Computed values

δ-tungsten mononitride(10-11) | r2SCAN | surface energy: 1.57 J/m2
AgIn2AsS2 (Cc), start: r²SCAN, carriers: electrons | G₀W₀@r²SCAN | electron mass by G0W0, in the lightest direction: 0.10 mₑ | electron mass by G0W0, in the heaviest direction: 0.12 mₑ | assured density-of-states mass of the electrons by G0W0: 0.11 mₑ | complexity factor of the electrons by G0W0: 0.9 | assured complexity factor of the electrons by G0W0: 0.9
intermetallic TaNb<sub>12</sub>In<sub>3</sub>(211) (Fm-3, cubic) | r2SCAN | work function: 3.98 eV
LiSc2O3 (Cmmm) | r2SCAN | shear modulus: 119 GPa | Young's modulus: 291 GPa
LiGaSe2 (I-42d) | r2SCAN | density: 4.17 g/cm³ | energy above competing phases: -83 meV/atom | cohesive energy: 3.43 eV/atom [expt.: LiGaSe2 (Pna21): density = 4.24 g/cm³ (single crystal, calculated from X-ray cell)]
orthorhombic lanthanum indate (Pnma, orthorhombic) | Boltzmann equation in r²SCAN | share of the lattice thermal conductivity that is tunnelling between modes at 300 K by the Boltzmann equation in r2SCAN: 12.31 % | ratio of the best direction's lattice thermal conductivity to the worst's at 300 K by the Boltzmann equation in r2SCAN: 1.02 | lattice thermal conductivity in its worst direction at 300 K by the Boltzmann equation in r2SCAN: 3.87 W/(m K) | mean width of the phonons, as a share of their frequency, at 300 K by the Boltzmann equation in r2SCAN: 3.35 % | mean lattice thermal conductivity at 300 K by the Boltzmann equation in r2SCAN: 3.91 W/(m K)
intermetallic PuTa<sub>2</sub>Ru<sub>3</sub> (P4/mmm, tetragonal) | r2SCAN | largest atomic moment: 4.87 μB | magnetisation: 0.00 T | size of the spin polarisation at Fermi level: 0.00 % | lead of parallel spins over the best other order: -21 meV per magnetic atom
Cs3AlO3 (P21/c) | r²SCAN+rVV10 | formation energy: -2.16 eV/atom
ordered Mg<sub>0.5</sub>Zn<sub>0.5</sub>S (P-4m2, tetragonal) | r2SCAN | Debye mean of the sound speeds: 3.28 km/s | highest sound speed in any direction: 6.27 km/s | lowest sound speed in any direction: 2.20 km/s | acoustic impedance of a polycrystal: 17.7 MRayl | least lattice thermal conductivity at 300 K by Cahill's model: 0.77 W/(m K)
LaTa<sub>2</sub>SbO<sub>9</sub> (Cmcm, orthorhombic) | HSE06 | calculated band gap: 4.63 eV
erbium yttrium sulfide (Er<sub>6</sub>YS<sub>8</sub>) (Fm-3m, cubic) | r2SCAN | resistivity at 300 K: 29.0 μΩ cm
platinum telluride (PtTe<sub>5</sub>) (P2/m, monoclinic) | r2SCAN | shear modulus: 23 GPa | Young's modulus: 56 GPa
U2V2O11 (P21/c) | r2SCAN | volume: 16.1 Å³/atom [expt.: volume = 15.70 Å³/atom (diffraction)]
PbNi<sub>2</sub>V<sub>2</sub>O<sub>8</sub> (lead nickel vanadate) (I4<sub>1</sub>cd, tetragonal) | r²SCAN+U, with HSE06's ε∞ | largest coupling of a longitudinal thickness vibration: 2.6 % | largest longitudinal piezoelectric voltage coefficient: 33.5 mV m/N | largest harvesting figure e31,f²/ε: 1.5 GPa | largest coupling of a shear thickness vibration: 2.2 %
Ta2Te3 (C2/m) | vdW-DF-cx | formation energy: -0.34 eV/atom
zinc gallium oxide (Zn<sub>3</sub>Ga<sub>2</sub>O<sub>6</sub>) (R3m, rhombohedral) | HSE06 | calculated least direct gap: 2.80 eV | calculated band gap with spin-orbit coupling: 2.79 eV